DFT results

B1 HfC
functional: AM05
density of states within about 0.2 eV of the Fermi level: 0.143 states/eV per atom
shear modulus (Hill average): 196.2 GPa
Young's modulus (Hill average): 468.6 GPa
elastic constant C11: 555.1 GPa
elastic constant C12: 105.4 GPa
elastic constant C44: 179.1 GPa
experiment: shear modulus 179 GPa (ceramic, 298 K, self-bonded sintered compact), Young's modulus 424.4 GPa (ceramic, 298 K, sample density 11.94 g/cm3), C11 500 GPa (B1 NaCl, 298 K), C12 114 GPa (B1 NaCl, 298 K), C44 180 GPa

rhombohedral IrCu₆ (space group R3̄m), ε_[0001] = -0.5%, uniaxial
functional: PBEsol
density of states within about 0.2 eV of the Fermi level: 0.413 states/eV per atom
energy relative to the unstrained cell: 0.342 meV/atom
uniaxial stress, positive in tension: -1.514 GPa

orthorhombic TaNb₂Cr₂N₅ (space group Imm2)
functional: r²SCAN
density of states within about 0.2 eV of the Fermi level: 0.414 states/eV per atom
spin polarisation near the Fermi level: 3.23 %
largest spin moment on one atom: 2.614 μB

trigonal PtNi₂ (space group P3̄m1), keeping the CoNi₂ lattice
functional: BEEF-vdW
density of states within about 0.2 eV of the Fermi level: 1.387 states/eV per atom
mean Fermi velocity: 3.174 10⁵ m/s
spin polarisation near the Fermi level: -74.99 %
largest spin moment on one atom: 0.675 μB

monoclinic Sr₃Zn₄Si₂ (space group C2/m)
functional: PBEsol
density of states within about 0.2 eV of the Fermi level: 0.447 states/eV per atom

cubic IrIn₂ (space group Fm3̄m)
functional: LAK
density of states within about 0.2 eV of the Fermi level: 0.475 states/eV per atom
mean Fermi velocity: 8.507 10⁵ m/s

orthorhombic TiRu₃Al₅ (space group Imm2)
functional: OFR2
density of states within about 0.2 eV of the Fermi level: 0.429 states/eV per atom

tetragonal Nb₅Ir₄Pd (space group P4/mmm)
functional: LDA
density of states within about 0.2 eV of the Fermi level: 0.826 states/eV per atom

tetragonal LuYTl₆ (space group P4/mmm)
functional: r²SCAN
density of states within about 0.2 eV of the Fermi level: 0.448 states/eV per atom

tetragonal PtAu₄Zn₄ (space group I4/mmm)
functional: LDA
density of states within about 0.2 eV of the Fermi level: 0.340 states/eV per atom

Y5PAs4 (space group Immm)
functional: MS-PBEl
density of states within about 0.2 eV of the Fermi level: 0.088 states/eV per atom

cubic CrMo₃ (space group Fm3̄m), at a pressure of 5 GPa
functional: HSE06
density of states within about 0.2 eV of the Fermi level: 0.346 states/eV per atom
shear modulus (Hill average): 146.4 GPa
Young's modulus (Hill average): 378.0 GPa
elastic constant C11: 570.1 GPa
elastic constant C12: 166.6 GPa
elastic constant C44: 117.9 GPa

RbCd4Bi3 (space group P4/mmm)
functional: r²SCAN
density of states within about 0.2 eV of the Fermi level: 0.117 states/eV per atom

NiS2 (space group P63mc)
functional: r2SCAN+D3(BJ)
density of states within about 0.2 eV of the Fermi level: 0.307 states/eV per atom

monoclinic MnAu₆Zn (space group C2/m)
functional: WC
density of states within about 0.2 eV of the Fermi level: 0.372 states/eV per atom
spin polarisation near the Fermi level: -24.54 %
largest spin moment on one atom: 3.876 μB

monoclinic Ta₃NbN₅ (space group Cm)
functional: PBEsol
density of states within about 0.2 eV of the Fermi level: 0.181 states/eV per atom